First-principles data

1. cubic Co4Mn3Al (space group Im-3m): r2SCAN magnetic moment 1.5 μB per atom
2. trigonal Li2CaSiO4 (space group P3121): rigid-ion Morse (force field) softest optical mode frequency at q = 0 (negative if unstable) 55.81 cm⁻¹
3. Cs3CoF6 (space group Fm-3m): SevenNet-0 (machine-learned potential) (remark: not the ground state) softest optical mode frequency at q = 0 (negative if unstable) -53.42 cm⁻¹
4. In2GaAlP4 (space group P-4m2), +1% biaxial strain in the (001) plane, other dimensions held: r2SCAN effective mass of electrons 0.14 m_0
5. tetragonal TiGeO4 (space group P-4m2), under 8 GPa pressure: PBE volumetric strain -6.099 %
6. K2NiF4-type Sr2SnO4 (space group I4/mmm), (100) plane strained biaxially by +2%, remaining dimensions unchanged: PBE+D3 effective mass of electrons 0.35 m_0
7. orthorhombic Sr2ScCoO5 (space group Ima2): r2SCAN calculated k-mesh bandgap (can be wider than the actual bandgap, values under 0.1 eV given as 0) 0.90 eV
8. tetragonal V3BiO4F6 (space group I4/mmm): PBE+U V/N 10 Å³/atom
9. CdNiTiTe4, 2D sheet, ε_biax = +1.5% in plane: PBE density of electronic states g(E) within roughly 0.2 eV on either side of the Fermi level 0.852 states/eV per atom, degree of spin polarisation around EF -0.51 %, largest on-site spin moment 0.188 μ_B, energy relative to the unstrained structure 2.110 meV per atom, average in-plane stress σ2D (+ tensile, − compressive) 1.345 N/m
10. monoclinic WMo3O12 (space group Pm), +1.5% (001) biaxial strain: rVV10 calculated band gap 1.7 eV
11. tetragonal AgCuIn4 (space group I422): LDA calculated band gap 0.0 eV
12. cubic Cs3Sr (space group Pm-3m): MACE-MPA-0 (machine-learned potential) bulk modulus B 3 GPa
13. ScFeCl6, 2D sheet, ε_biax = -1% in plane: rSCAN ionization energy 8.0 eV
14. GaS, 2D sheet, ε_biax = +2.4% in plane: r2SCAN energy relative to the unstrained structure 10.80 meV per atom, average in-plane stress σ2D (+ tensile, − compressive) 2.549 N/m
15. triclinic Cu2ScAlO4 (space group P-1), lattice parameters set to Cu2InAlO4 values: PBE+U calculated band gap 2.2 eV
16. α-TeO2: PBEsol calculated density 6.126 g/cm^3, avg. NN distance rNN 1.918 angstrom, lattice constant a 4.821 angstrom, cell parameter along the c axis 7.447 angstrom, shortest interatomic distance involving Te 1.918 angstrom [experiment: density = 5990 kg/m³ (tetragonal 422), a = 4.809, c = 7.61 Å (powder X-ray diffraction)]